DFT results

We ran PBEsol on LaBi<sub>2</sub>O<sub>4</sub>Cl [No. 123] and found that its softest optical mode frequency at q = 0 (negative if unstable) is 51.08 cm^-1.
When intermetallic TiAu<sub>2</sub> [No. 139] is calculated with PBE, the softest optical mode frequency at q = 0 (negative if unstable) is 122.7 cm^-1.
We ran PET-OMat-S (machine-learned potential) on spinel FeCo<sub>2</sub>O<sub>4</sub> and found that its softest optical mode frequency at q = 0 (negative if unstable) is 178.4 cm^-1.
When cubic CsPbF<sub>3</sub> [No. 221] ((001)-plane biaxial strain: -2%) is calculated with WC, the softest optical mode frequency at q = 0 (negative if unstable) is -96.04 cm^-1.
We ran MACE-MPA-0+D3(BJ) (machine-learned potential) on the lead zinc iodide PbZn<sub>2</sub>I<sub>6</sub> [No. 160] and found that its softest optical mode frequency at q = 0 (negative if unstable) is 15.48 cm^-1.
When RuFeTe2Se2 [P2/m, no. 10] ((100) plane strained biaxially by +1%) is calculated with r2SCAN (remark: doubtful), the softest optical mode frequency at q = 0 (negative if unstable) is 113.7 cm^-1.
When Cd4SSeTe2 [Pm] (at 2 gigapascals) is calculated with MACE-MPA-0 (machine-learned potential), the softest optical mode frequency at q = 0 (negative if unstable) is 23.88 cm^-1.
When BiSbSeTe<sub>2</sub> [No. 160] ((0001)-plane biaxial strain: -0.75%) is calculated with PBE+D3(BJ), the softest optical mode frequency at q = 0 (negative if unstable) is 45.35 cm^-1.
We ran r2SCAN on alpha-PbO2-type SnO<sub>2</sub> and found that its softest optical mode frequency at q = 0 (negative if unstable) is 144.4 cm^-1, its mean clamped-ion dielectric constant is 4.211 and its mean long-wavelength refractive index is 2.052. In the lab, SnO2 (rutile, P42/mnm) shows an electronic permittivity of 3.92 (low temperature). In the lab, SnO2 (tetragonal, P42/mnm) shows a refractive index of 1.996 (at 589 nm).
When KLaRu2O6 [Amm2] (+4.5% biaxial strain in the (001) plane, other dimensions held) is calculated with MACE-MPA-0+D3(BJ) (machine-learned potential), the softest optical mode frequency at q = 0 (negative if unstable) is 76.16 cm^-1.
We ran MACE-MPA-0 (machine-learned potential) on the tungsten molybdenum oxide WMo<sub>3</sub>O<sub>8</sub> [No. 148] and found that its softest optical mode frequency at q = 0 (negative if unstable) is 117.0 cm^-1.
We ran PBEsol on B1 PbTe ((001)-plane biaxial strain: -1%) and found that its softest optical mode frequency at q = 0 (negative if unstable) is 43.48 cm^-1.
When RbO<sub>3</sub>Cl [No. 160] (uniaxial [1-100] strain of +0.8%) is calculated with PBE, the softest optical mode frequency at q = 0 (negative if unstable) is 69.84 cm^-1, the mean clamped-ion dielectric constant is 2.301 and the mean long-wavelength refractive index is 1.517. In the lab, unstrained RbO3Cl (R3m) shows a refractive index of 1.484 (powder, at 589 nm, along c, grain immersion in white light).
We ran PBE on cubic perovskite RbZnF<sub>3</sub> [No. 221] ((111)-plane biaxial strain: +0.5%) and found that its softest optical mode frequency at q = 0 (negative if unstable) is 108.8 cm^-1, its mean clamped-ion dielectric constant is 2.501, its mean long-wavelength refractive index is 1.582 and its birefringence (n<sub>e</sub> − n<sub>o</sub>) is -0.001. In experiments on unstrained RbZnF3 (Pm-3m), the refractive index is 1.508 (powder, at 589 nm, grain immersion).
We ran PET-OMAD-S (machine-learned potential) on intermetallic Ti<sub>2</sub>MoIr [No. 225] (using the Ti<sub>2</sub>MoAl cell parameters) and found that its softest optical mode frequency at q = 0 (negative if unstable) is 166.3 cm^-1.
When SnSiGe [No. 8] is calculated with SevenNet-l3i5 (machine-learned potential), the softest optical mode frequency at q = 0 (negative if unstable) is 63.53 cm^-1.
We ran Tersoff (force field) on GeSi<sub>3</sub> [No. 115] ((100)-plane biaxial strain: +2.4%) and found that its softest optical mode frequency at q = 0 (negative if unstable) is 208.4 cm^-1.
When the ruthenium cobalt nickel silicide RuCo<sub>2</sub>NiSi<sub>8</sub> [No. 123] is calculated with GFN1-xTB (tight binding) (remark: doubtful: it relaxed to a cell whose proportions differ from the given one's by over 8%), the softest optical mode frequency at q = 0 (negative if unstable) is 26.13 cm^-1.
When ScGaAl2N4 [Pm] (+3% biaxial strain in the (010) plane) is calculated with PBEsol, the softest optical mode frequency at q = 0 (negative if unstable) is 140.3 cm^-1, the mean clamped-ion dielectric constant is 5.687 and the mean long-wavelength refractive index is 2.385.
When Ge<sub>5</sub>Si<sub>9</sub> [No. 8] is calculated with Tersoff (force field), the softest optical mode frequency at q = 0 (negative if unstable) is 103.5 cm^-1.
We ran RPBE on the magnesium cadmium sulfide MgCdS<sub>2</sub> [No. 160] ((0001)-plane biaxial strain: -1%) and found that its softest optical mode frequency at q = 0 (negative if unstable) is 63.80 cm^-1.
When Pb2SnTiO6 [P4/mmm] is calculated with PBE, the softest optical mode frequency at q = 0 (negative if unstable) is -205.6 cm^-1.
When a nanosheet of tungsten molybdenum sulfide WMoS<sub>4</sub> is calculated with PBE, the softest optical mode frequency at q = 0 (negative if unstable) is 141.7 cm^-1.
When a sheet of BiSbSTe2 (+4.5% biaxial strain in its plane) is calculated with PBEsol, the softest optical mode frequency at q = 0 (negative if unstable) is 37.34 cm^-1.